Calculated properties

Formula, Symmetry, Case, Method, Remark, Result, observed
GeInSbS4, I-4m2, -, PET-MAD-S 1.6 (machine-learned potential), -, lowest optical-branch frequency at the BZ center (negative for an imaginary mode) -210.0 cm⁻¹, -
tetragonal bismuth(V) fluoride (BiF5), I4/m, -, PET-OMat-S+D3(BJ) (machine-learned potential), -, single-crystal elastic constant C44 13.36 GPa; νH 0.195, -
monoclinic Ag3In3Sn2, Pm, -, LDA, -, heat of formation 0.03 eV atom⁻¹, -
Mn2SSe, P4mm, -, LDA, doubtful: it includes the strain energy of another functional's geometry, heat of formation -0.36 eV atom⁻¹, -
TiSnS4, -, sheet, PBE, -, CBM depth below vacuum 6.33 eV, -
orthorhombic InGaPAs, Pmm2, +0.75% isotropic strain within the (001) plane, PBE, -, V/N 25.2 A^3/atom, -
tetragonal SnSi7, P-4m2, cell parameters taken from GeSi7, GFN1-xTB (tight binding), -, G_Hill 36.54 GPa; isotropic Young's modulus in the Voigt–Reuss–Hill (VRH) scheme 97.71 GPa; single-crystal elastic constant C11 158.5 GPa; single-crystal elastic constant C12 58.18 GPa; single-crystal elastic constant C13 82.15 GPa; single-crystal elastic constant C33 138.3 GPa, -
β-quartz silicon(IV) oxide, -, uniaxially strained by -1.5% along [1-100], PBEsol, -, calculated minimum direct energy gap 5.687 eV, "unstrained SiO2 (P42/mnm): optical gap 8.75 eV (single crystal, 290 K, optical absorption threshold)"